Simulation summary

Calculations on Ti3Se4 in C2/m (at 4 GPa) with PBEsol yield a lattice parameter a of 13.16 angstrom, a unit-cell parameter b of 3.417 angstrom, a cell length c of 6.306 angstrom, a crystal density of 6.075 g/cc, an avg. NN distance r_NN of 2.515 angstrom and a min. Ti–1NN distance of 2.499 angstrom.
Calculations on SnO in Pmn21 (-0.5% biaxial strain in the (100) plane) with TASK yield a m_e* of 0.37 m_e.
With HSE06, we obtain for Cu2ZnSiSSe3 in Cc a crystal density of 4.922 g/cc, an avg. NN distance r_NN of 2.273 angstrom, a lattice parameter a of 10.79 angstrom, a unit-cell parameter b of 7.837 angstrom, a cell length c of 7.810 angstrom and a β (conventional cell) of 90.51 degrees.
Calculations on hexagonal ZrSi2 in P6422 with PET-OMat-S (machine-learned potential) yield an atomic volume of 16.8 Å^3/atom. When ZrSi2 (Cmcm) is measured, the volume is 16.71 Å³/atom (diffraction).